formula & symmetry & case & functional & remark & calculated direct band gap [eV] & lab value \\
\hline
Al2 O3 & No. 152 & (0001) surface, 8.3 Å slab & LDA & - & 3.567 & bulk Al2 O3 (sapphire, R-3c): band gap = 8.86 eV (perpendicular orientation) \\
Bi2 S1 Se1 Te1 & No. 160 & freestanding sheet, 2 layers thick & r2SCAN+D3(BJ)+SOC & - & 0.165 & - \\
wurtzite CdS & No. 186 & (112̄0) surface, 6.2 Å slab & PBE0@PBE & - & 3.708 & bulk CdS (hexagonal, P63mc): band gap = 2.42 eV \\
Na1 Sb1 Zn1 & No. 129 & (100) surface, 8.8 Å slab & PBEsol & doubtful: the gap is so narrow that the bands may be crossed or inverted & 0.181 & - \\
B1 LiCl & - & - & HSE06@PBE & - & 7.834 & band gap = 9.4 eV \\
bulk Janus 3R-MoSSe & - & - & LDA & - & 1.576 & - \\
WMoS4 & Pm & - & HSE06@PBE & - & 2.091 & WMoS4 (alloy, P63/mmc): smallest direct gap = 1.92 eV (80 K, reflectance) \\
rutile TiO2 & P42/mnm & (001) surface, 7.3 Å film & LDA & - & 1.709 & bulk TiO2 (rutile, P42/mnm): smallest direct gap = 3.2 eV \\
Ga2 Se1 Te1 & No. 160 & - & WC & - & 0.306 & GaTe0.5Se0.5 (alloy, monoclinic, C2/m): band gap = 1.8 eV (nanostructure, photoluminescence) \\
cubic SrF₂ & No. 225 & (111) surface, 9.9 Å slab & HSE06@PBE & - & 8.449 & - \\
α-PtO₂ & No. 186 & - & HSE06@PBE & - & 3.440 & - \\
N1 Nb1 & No. 109 & (110) surface, 7.2 Å slab & r2SCAN+rVV10 & - & 0.243 & - \\
HfZrS4 & C2/m & sheet, 2 layers & PBE0@PBE & - & 2.662 & - \\
O5 Ta2 & No. 65 & - & r²SCAN & - & 3.298 & O5 Ta2 (Amm2): band gap = 4.0 eV (powder, diffuse reflectance) \\
Hg1 K4 P2 & No. 166 & (112̄0) surface, 8.4 Å slab & HSE06@PBE & - & 0.953 & - \\
Al2 N1 P1 & No. 156 & (112̄0) surface, 3.5 Å slab & PBE+D3(BJ) & - & 2.718 & - \\
Hf1 O2 & No. 137 & (100) surface, 8.8 Å slab & HSE06@PBE & - & 4.953 & bulk Hf1 O2 (monoclinic, P21/c): smallest direct gap = 5.61 eV (powder, 300 K, diffuse reflectance) \\
tetragonal GeO₂ & - & (100) surface, 11.2 Å slab & PW91 & - & 1.768 & bulk GeO2 (rutile, P42/mnm): band gap = 4.6 eV \\
Mo1 Se4 W1 & No. 51 & freestanding sheet, number of layers: 1 & r2SCAN+D3(BJ) & - & 1.597 & bulk Mo1 Se4 W1 (alloy, P63/mmc): smallest direct gap = 1.6 eV (80 K, reflectance) \\
S1 Zn1 & - & slab cut parallel to the (101̄0) plane, with a thickness of about 10 Å & HSE06@PBE & - & 3.349 & - \\
Ge1 Sn1 Te2 & No. 8 & (010) surface, 4.3 Å slab & HSE06 & - & 1.064 & - \\
cubic GaN & - & (110) surface, 9.6 Å slab & HSE06@PBE & - & 2.632 & bulk GaN (F-43m): band gap = 3.28 eV \\
rock-salt KI & - & (001) surface, 18.0 Å slab & PBEsol & - & 3.805 & bulk KI (rocksalt, Fm-3m): band gap = 6.0 eV \\
P1 S3 Zn1 & No. 12 & freestanding sheet, number of layers: 1 & BLYP+D3 & - & 2.643 & - \\